First-principles data

| Compound | Symmetry | Case | Theory | Remark | Result | experiment |
|---|---|---|---|---|---|---|
| CN2Nb2Ta | Immm | uniaxial strain ∥ [010]: +1.5% | PET-OMAD-S (machine-learned potential) | - | elastic strain energy 4.154 meV/atom; tension-positive uniaxial stress 8.123 GPa | - |
| Pb2GaTaN4 | P4mm | - | HSE06@PBE | - | calculated minimum direct band gap 1.271 eV | - |
| S2SeZn3 | I-4m2 | (001) plane strained biaxially by -1.5% | LDA | - | calculated minimum direct band gap 1.677 eV | - |
| Tb2EuZn11 | Immm | - | PBE+U | - | mean atomic volume 19 Å^3/atom | - |
| Cd2HgSeTe2 | I-4m2 | - | PET-OMAD-S (machine-learned potential) | - | stiffness matrix element C44 18.40 GPa; isotropic Poisson ratio (VRH) 0.370; polycrystalline P-wave velocity 3.024 km/s; polycrystalline shear wave velocity 1.375 km/s; Θ_D (elastic) 145.0 K | - |
| Al7Co4Ir | Pmmm | - | GGA-PBE | - | unit-cell edge length a 4.169 Å; b-axis lattice constant 5.289 Å; c 8.130 Å; ρ_calc 5.715 g/cm3; average nearest-neighbor distance 2.427 Å; shortest Co–neighbor distance in the first coordination shell 2.401 Å | - |
| Mo3N4W | P63mc | at p = 5 GPa | PET-OMAD-S (machine-learned potential) | - | mean atomic volume 10 Å^3/atom | - |
| scandium oxide | Pna21 | - | MACE-MPA-0 (machine-learned potential) | - | formation energy -3.6 eV atom⁻¹ | Sc2O3 (Ia-3): formation enthalpy = -1918.8 kJ/mol, or -3.9774 eV/atom (298 K) |
| ilmenite magnesium metastannate | - | at p = 3 GPa | HSE06@PBE | - | calculated energy gap 4.6 eV | MgSnO3 (phase not stated): optical gap = 3.38 eV (film, direct allowed, spray-deposited from 1:1 Mg:Sn solution, annealed at 500 C, Tauc plot) |
| CrO4VZn | Imma | - | PBE+U | - | formation energy -2.3 eV atom⁻¹ | - |
| MgP2TiS6 | C2 | - | PBE+D3(BJ) | not the ground state | net magnetization 0.2 μB per atom | - |
| Mn2SeTe | P-6m2 | - | SCAN | doubtful: it includes the strain energy of another functional's geometry | formation energy -0.6 eV atom⁻¹ | - |
| wurtzite BAs | P63mc | - | PET-OMat-S+D3(BJ) (machine-learned potential) | - | frequency of the lowest Γ-point optical mode (negative values denote imaginary frequencies) 122.4 cm⁻¹ | - |
| In4MgO8Zn | F-43m | - | BLYP | doubtful: it includes the strain energy of another functional's geometry | formation energy -1.8 eV atom⁻¹ | - |
| AlAsFe6N2 | I-42m | - | HSE | - | net magnetization 0.6 μB per atom | - |
| SnO | Cmc21 | - | LDA | doubtful: it relaxed to a cell whose proportions differ from the given one's by over 8% | mean atomic volume 16 Å^3/atom | volume = 19.88 Å³/atom (diffraction) |
| Cd3Lu5Nd3V | P63mc | - | GGA-PBE | - | unit-cell edge length a 10.59 Å; c 6.811 Å | - |
| O4SiSn | Cmmm | (001) plane strained biaxially by +0.8% | PET-OMAD-S (machine-learned potential) | without LO-TO splitting | top zone-centre optical mode 806 cm⁻¹ | - |
| tantalum nitride | P-6m2 | - | PET-OMat-S (machine-learned potential) | - | formation energy -1.2 eV atom⁻¹ | TaN (phase not stated): formation enthalpy = -58.2 kcal/mol (298 K) |
| Ga2ScInO6 | R3 | -1% biaxial strain in the (0001) plane | LDA | - | calculated minimum direct band gap 2.917 eV | - |
| CoGePtSi | P21 | - | PET-OMat-S (machine-learned potential) | without LO-TO splitting | top zone-centre optical mode 377 cm⁻¹ | - |
| NbSi8Ti3 | Cm | - | GGA-PBE | - | ρ_calc 4.395 g/cm3; average nearest-neighbor distance 2.506 Å; unit-cell edge length a 7.093 Å; b-axis lattice constant 7.203 Å; c 7.047 Å; β (conventional cell) 104.6 degrees | - |
| Mo2Pt | R32 | - | MACE-MPA-0 (machine-learned potential) | - | stiffness matrix element C44 83.43 GPa; isotropic Poisson ratio (VRH) 0.347; polycrystalline P-wave velocity 5.095 km/s; polycrystalline shear wave velocity 2.463 km/s; Θ_D (elastic) 332.3 K | - |
| w-boron nitride | - | - | WC | - | calculated energy gap 5.0 eV | BN (phase not stated): band gap = 6.4 eV (300 K, indirect) |